crystal, symmetry, case, functional, volume per atom [Å³ per atom], experiment
K2PtSb2, "Cmcm, orthorhombic", -, DFT-r2SCAN, 33, -
Ta6Nb4W2Au3, "Cmmm, orthorhombic", -, DFT-r2SCAN, 18, -
Ga(OH)3·H2O, "Pc, monoclinic", spin-paired calculation, r²SCAN+U+rVV10, 7, -
ZrCl3, "Pnma, orthorhombic", -, r²SCAN+D4, 24, ZrCl3 (C2/m): volume 40.84 Å³/atom (diffraction)